Simulation summary

We ran DFT (r2SCAN) on CdSb4SeTl4 (space group #160) and found that its calculated E_g is 0.00 eV.

When ordered Mg0.25Cd0.25Zn0.5Te (space group #38) is calculated with DFT (PBEsol), the calculated E_g is 1.20 eV.

When NNaO2 (space group #44) (at 10 GPa) is calculated with AM05, the calculated E_g is 2.01 eV. In experiments on NNaO2 (Imm2) at ambient pressure, the optical gap is 3.22 eV (77 K, optical absorption onset).

When the molybdenum boride Mo3B4 (space group #71) (on the lattice of Ta3B4) is calculated with DFT (PBEsol), the calculated E_g is 0.00 eV.

We ran DFT (r2SCAN) on the cesium barium cadmium selenide Cs2BaCd2Se4 (space group #12) (+3.6% uniaxial strain along [100]) and found that its calculated E_g is 1.89 eV.

We ran hybrid DFT (HSE06) on the barium iridium nickel oxide Ba2IrNiO6 (space group #225) (+2% biaxial strain in the (001) plane) and found that its calculated E_g is 1.63 eV.

We ran GW (G0W0 from HSE06) on ordered Cs0.5K0.5BeBr3 (space group #8) and found that its calculated E_g is 7.23 eV.

We ran hybrid DFT (HSE06) on the potassium gold chloride K2AuCl4 (space group #123) (remark: doubtful: a missing or small moment may come from starting with too little spin, or none) and found that its calculated E_g is 0.00 eV.

When the cobalt aluminum germanide CoAlGe (space group #129) (+2% biaxial strain in the (110) plane) is calculated with DFT (PBEsol), the calculated E_g is 0.00 eV.

When MoGeO2 (space group R-3m) (-2% uniaxial strain along [11-20]) is calculated with hybrid DFT (HSE06), the calculated E_g is 0.00 eV.

We ran hybrid DFT (HSE06) on ordered Zn1.5Hg0.5WO4 (space group #1) (-2.4% uniaxial strain along [001]) and found that its calculated E_g is 1.89 eV.

When the tantalum tungsten molybdenum arsenide TaWMoAs3 (space group #146) is calculated with r²SCAN+D3(BJ)-ATM, the calculated E_g is 0.00 eV.

When BrISr (space group #12) is calculated with r²SCAN+rVV10+SOC, the calculated E_g is 4.30 eV. Measurements on BrISr (Pnma) find an optical gap of 5.7 eV (78 K).

We ran AK13 on the scandium aluminum fluoride Sc2AlF9 (space group #164) and found that its calculated E_g is 6.93 eV.

We ran LDA+U on Pb2Zn5S5Te2 (space group R3m) and found that its calculated E_g is 0.00 eV.

We ran HISS on SnCl3 (space group R-3) and found that its calculated E_g is 4.50 eV.